DFT results

compound & symmetry & system & observed & method & volume [Å3/atom] \\
\hline
CsRbCaFeH6 & P3m1 & - & - & GGA-PBEsol & 18.1 \\
C10H4Br2N4S4 & P2_1/c, monoclinic & at p = 3 GPa & C10H4Br2N4S4 (P21/c) at ambient pressure: volume = 15.41 Å³/atom (296 K, diffraction) & HSE06+D3(BJ) & 12.8 \\
V4TiC5 & R-3m, rhombohedral & biaxially strained by +1% in the (0001) plane & - & PET-OMAD-S (machine-learned potential) & 9.0 \\
BiAs7S12 & Pm & +1.6% biaxial strain in the (010) plane & - & rVV10 & 23.8 \\
HfV2SiC4 & P3m1 & - & - & r2SCAN-L & 12.1 \\
RuCuAl & Imma, orthorhombic & - & - & PET-OMat-S (machine-learned potential) & 13.2 \\
PdSi2 & C2/m, monoclinic & - & - & PET-OMat-S (machine-learned potential) & 15.9 \\
Ta3VCo2 & Fmm2 & +1% uniaxial strain along [001] & - & GGA-PBEsol & 14.4 \\
Pb5S2SeTe2 & I4mm, tetragonal & at p = 2 GPa & - & TM & 28.8 \\
Cs2LaYO4 & P2/m & - & - & HSE & 19.7 \\
YSc2InAs & P4/mmm & - & - & BLYP & 28.1 \\
Ti2W2Co2NiPt & Cmmm & -1% biaxial strain in the (001) plane & - & SevenNet-0 (machine-learned potential) & 13.6 \\